Simulation summary

Compound; Symmetry; System; Theory; Result; experimental value
Pb₄SnSTe₄; R3̄m; -; DFT-r2SCAN; "a-axis length 4.518 Å; c 55.27 Å; mass density 7.597 g/cm3; mean NN distance 3.166 Å"; -
D019 Ti₃In; P6₃/mmc; -; DFT-r2SCAN; "a-axis length 5.903 Å; c 4.774 Å; mass density 5.958 g/cm3; mean NN distance 2.929 Å; d_min(In–first shell) 2.939 Å; longest In bond length in the first coordination shell 2.951 Å"; a = 5.89 Å (D0_19 (Ni3Sn type), 298 K, X-ray diffraction)
1T-niobium(IV) sulfide; P3̄m1; -2.4% uniaxial strain parallel to [11̄00]; r2SCAN+D3(BJ); "a-axis length 3.310 Å; c 5.888 Å; mass density 4.600 g/cm3; mean NN distance 2.458 Å; d_min(S–first shell) 2.458 Å; longest S bond length in the first coordination shell 2.469 Å"; "NbS2 (P-3m1): a = 3.42, c = 5.938 Å (film, 293 K, synchrotron powder XRD); unstrained NbS2 (phase not stated): density = 4.4 g/cm³"
Hf2VS6; R-3; -; rev-vdW-DF2; "a-axis length 6.063 Å; c 17.18 Å; mass density 5.466 g/cm3; mean NN distance 2.436 Å; d_min(V–first shell) 2.410 Å; longest V bond length in the first coordination shell 2.410 Å"; -
rhombohedral graphite (C); R-3m; -; r2SCAN+rVV10; "a-axis length 2.457 Å; c 10.03 Å; mass density 2.283 g/cm3; mean NN distance 1.419 Å; d_min(C–first shell) 1.419 Å; longest C bond length in the first coordination shell 1.419 Å"; "a = 2.46 Å (3R graphite); C (phase not stated): density = 3.52 g/cm³ (denser of two forms listed)"
vanadium tribromide; C2/m; without spin polarization; r2SCAN+D3(BJ); "a-axis length 6.251 Å; cell parameter along the b axis 10.23 Å; c 6.569 Å; mass density 4.801 g/cm3; mean NN distance 2.439 Å"; VBr3 (R-3): density = 4.2 g/cm³ (293 K, pyknometry)
ordered Ba₀.₇₅Sr₀.₂₅Mg; P4/mmm; +3% uniaxial strain parallel to [001]; DFT-r2SCAN; "a-axis length 4.312 Å; c 17.49 Å; mass density 3.047 g/cm3; mean NN distance 3.729 Å; d_min(Ba–first shell) 3.783 Å; longest Ba bond length in the first coordination shell 4.507 Å"; -
ordered MgSn₀.₅Si₀.₅N₂; I4̄2m; +0.5% uniaxial strain parallel to [001]; DFT-HSE06; "a-axis length 4.491 Å; c 9.527 Å; mass density 4.345 g/cm3; mean NN distance 1.878 Å; d_min(N–first shell) 1.764 Å; longest N bond length in the first coordination shell 1.764 Å"; -
WCo₄Rh₄; Cm; (100) biaxial strain, ε = +1%; DFT-PBEsol; "a-axis length 11.10 Å; cell parameter along the b axis 3.668 Å; c 7.884 Å; mass density 12.22 g/cm3; mean NN distance 2.563 Å; d_min(Rh–first shell) 2.551 Å"; -
Mg₂PtPd₃; Cmmm; -; DFT-r2SCAN; "a-axis length 4.015 Å; cell parameter along the b axis 12.21 Å; c 3.775 Å; mass density 10.10 g/cm3; mean NN distance 2.721 Å; d_min(Pd–first shell) 2.683 Å"; -
Ti₂Ta₅; I4/mmm; -; DFT-r2SCAN; "a-axis length 3.314 Å; c 22.77 Å; mass density 13.29 g/cm3; mean NN distance 2.836 Å"; -
Ag2HgSiSe2Te2; Pm; -3.6% uniaxial strain along [001]; DFT-r2SCAN; "a-axis length 7.393 Å; cell parameter along the b axis 8.800 Å; c 7.272 Å; mass density 6.309 g/cm3; mean NN distance 2.491 Å; d_min(Si–first shell) 2.280 Å"; -
Ag₃Cu₂NiIn₂; R3m; pressure: 20 GPa; DFT-r2SCAN; "a-axis length 4.298 Å; c 21.15 Å; mass density 10.88 g/cm3; mean NN distance 2.528 Å; d_min(Ag–first shell) 2.588 Å; longest Ag bond length in the first coordination shell 3.097 Å"; -
Mg₃MoN₃; Cmcm; (001) biaxial strain, ε = -0.8%; DFT-r2SCAN; "a-axis length 8.332 Å; cell parameter along the b axis 8.612 Å; c 4.441 Å; mass density 4.396 g/cm3; mean NN distance 2.017 Å; d_min(Mg–first shell) 2.106 Å"; -
RhPt₅; P4/mmm; -; DFT-r2SCAN; "a-axis length 2.768 Å; c 11.80 Å; mass density 19.80 g/cm3; mean NN distance 2.746 Å; d_min(Pt–first shell) 2.723 Å; longest Pt bond length in the first coordination shell 2.802 Å"; -
SrNiIrSn₂; P4/nmm; -; DFT-r2SCAN; "a-axis length 4.593 Å; c 10.33 Å; mass density 8.779 g/cm3; mean NN distance 2.766 Å"; -